Compound  Symmetry  System  Functional  Volume [Å³/atom]  experimental value
LiRuY2  No. 225  -  MS2  20.8  -
SiSn  No. 160  -  DFT-PBE  28.2  -
WO3  No. 221  (001) biaxial strain, ε = -0.5%  rSCAN  13.6  unstrained WO3 (P21/c): volume 13.22 Å³/atom (diffraction)
Cd6Te5Se  No. 157  (0001) biaxial strain, ε = +0.8%  bond-order (force field)  33.2  -
ZrTi3O8  P-4m2  -  GFN1-xTB (tight binding)  11.0  -
TiTa2W2Cr  No. 12  under uniaxial strain of +1.2% in the [100] direction  SevenNet-l3i5 (machine-learned potential)  16.4  -
Mo3ReS8  P-6m2  +3% biaxial strain in the (0001) plane  PBE+D3(BJ)  18.0  -
HfN  No. 186  -  PET-OMAD-S (machine-learned potential)  14.3  HfN (Fm-3m): volume 11.53 Å³/atom (diffraction)
In3GaAl4O12  R3  at 5 GPa  MACE-MPA-0 (machine-learned potential)  10.0  -
IrCu  No. 123  -  PW91  13.5  -
laitakarite (Bi4Se3)  No. 166  (0001) biaxial strain, ε = +1.6%  PBE+D3(BJ)  30.2  unstrained Bi4Se3 (R-3m): volume 30.08 Å³/atom (diffraction)
YInGa2Al2Sb6  No. 8  -  DFT (LDA)  30.6  -
GdBi2O4I  No. 123  under 2 GPa pressure  PET-OMat-S (machine-learned potential)  18.7  GdBi2O4I (P4/mmm) at ambient pressure: volume 18.45 Å³/atom (diffraction)
CuAuTe  Cmcm  -  DFT-PBEsol  21.5  -
Zn5SSe2Te2  R3m  -  Stillinger-Weber (force field)  24.6  -
gamma-Ge3N4  -  -  DFT-r2SCAN  9.9  -
IrTe2  No. 12  -  PBE+D3(BJ)  23.6  IrTe2 (C2): volume 23.77 Å³/atom (100 K, diffraction)
Y4Ti3SnO14  No. 166  -  DFT-PBEsol  11.8  -
MgZnSe2  P3m1  P3m1 order with 38% unlike pairs  DFT (LDA)  23.5  -
CdHgCu2S4  P3m1  -  PET-OMat-S (machine-learned potential)  21.7  -
HfTiMo2  No. 10  under 4.5 GPa pressure  DFT-PBE  16.8  -
Ga3AlSb4  No. 115  -  DFT (LDA)  27.9  -
Ru2PtNi  No. 99  (001) biaxial strain, ε = -2.4%  MACE-MPA-0 (machine-learned potential)  13.4  -
Pb3Ge2S5  No. 166  -  DFT-PBEsol  22.9  -